| Formula | Space group | System | Functional | Remark | Result | experiment |
|---|---|---|---|---|---|---|
| ordered Sc₀.₅Al₀.₅N | P3m1 | - | PBE | - | m_h* (harmonic average over directions) 4.956 m0 | - |
| AsSbSTe₂ | Cm | - | PBEsol | - | average volume per atom 27 Å³ per atom | - |
| Ti₅Mo₂C₃N₄ | Imm2 | -3% biaxial strain in the (100) plane | PBEsol | - | average volume per atom 9 Å³ per atom | - |
| InGa₂N₃ | P3m1 | +2.25% shear strain between [11-20] and [0001] | PW91 | doubtful: the differences between the cells may be largely numerical noise or rounding | electron band mass 0.09 m0 | - |
| ordered Rb₀.₅K₀.₅MnF₄ | C2/m | - | PBE+U | - | unit cell dimension a 11.13 angstrom; b-axis lattice constant 11.13 angstrom; lattice constant c 5.998 angstrom; angle between the a and c axes of the conventional cell 90.10 degrees | - |
| Ga4Se3S | R3m | - | PET-OMat-S+D3(BJ) (machine-learned potential) | - | compression modulus 32 GPa | - |
| ordered Cd₀.₅Zn₀.₅S₀.₅Se₀.₅ | P3m1 | +1% biaxial strain in the (0001) plane, other dimensions held | HSE06@PBE | - | calculated VBM–CBM gap 1.9 eV | Cd0.5Zn0.5S0.5Se0.5 (wurtzite, P63mc): band gap 2.43 eV (film, 300 K, optical transmission) |
| CdCuGe2O4 | P4mm | - | rev-vdW-DF2 | - | average volume per atom 13 Å³ per atom | - |
| GaAl3N4 | P-43m | +1% biaxial strain in the (001) plane | PET-OMAD-S (machine-learned potential) | - | average volume per atom 11 Å³ per atom | - |
| orthorhombic tridymite (SiO₂) | C222₁ | +1.5% uniaxial strain along [100] | Tersoff (force field) | - | average volume per atom 16 Å³ per atom | unstrained SiO2 (C2221): volume 15.08 Å³/atom (diffraction) |
| La₂Cr₂SiO₉ | C2/m | - | PBE+U | - | maximum atom-resolved spin moment 2.470 Bohr magnetons | - |
| ScAl3O6 | P-3m1 | at 12 GPa | PET-MAD-S 1.6 (machine-learned potential) | - | average volume per atom 9 Å³ per atom | - |
| NaLuS₂ | R-3m | - | PBEsol+D3 | - | frequency of the lowest Γ-point optical mode (negative values denote imaginary frequencies) 141.4 cm-1 | - |
| ordered In₀.₂Ga₀.₈P₀.₆As₀.₄ | R3m | - | r2SCAN | - | calculated lowest direct band-gap energy E_dir 1.202 eV | - |
| GeSi5N8 | Pm | +1.5% uniaxial strain along [010] | GFN1-xTB (tight binding) | without LO-TO splitting | top zone-centre optical mode 852 cm-1 | - |
| SnSi2 | Imm2 | - | PBEsol | - | calculated VBM–CBM gap 0.2 eV | - |
| In3AlN4 | Pm | +1% uniaxial strain along [100] | r2SCAN | - | m_h* (harmonic average over directions) 0.268 m0; energy relative to the unstrained structure 0.954 meV atom⁻¹; uniaxial stress (tension positive) 2.305 GPa | - |
| InAlPSb | R3m | -2% biaxial strain in the (0001) plane | HSE06 | - | calculated lowest direct band-gap energy E_dir 0.804 eV | - |
| Ga4Al2N5P | P3m1 | - | r2SCAN | - | unit cell dimension a 3.259 angstrom; lattice constant c 16.18 angstrom; mass per unit volume 4.842 g/cm^3; mean nearest-neighbour distance 1.956 angstrom | - |
| MnMoCN | P-6m2 | +3.38% shear strain between [0001] and [1-100] | PBEsol | - | magnetization M 0.4 μB/atom | - |
| WMoTe4 | - | sheet, +2% biaxial strain in its plane | HSE06@PBE | - | calculated lowest direct band-gap energy E_dir 1.449 eV | - |
| Nb₃V₂N₅ | R-3m | at 6 GPa | PBEsol | - | mean density of states in a window of roughly ±0.2 eV centred on E_F 0.586 states/eV per atom | - |
| Cd₆S₅Se | P3m1 | - | LDA | - | average volume per atom 25 Å³ per atom | - |
| Sr₂MgReO₆ | Fm-3m | +3.6% shear strain between [001] and [110] | MACE-MPA-0 (machine-learned potential) | - | energy relative to the unstrained structure 3.558 meV atom⁻¹; τ_shear 2.474 GPa | - |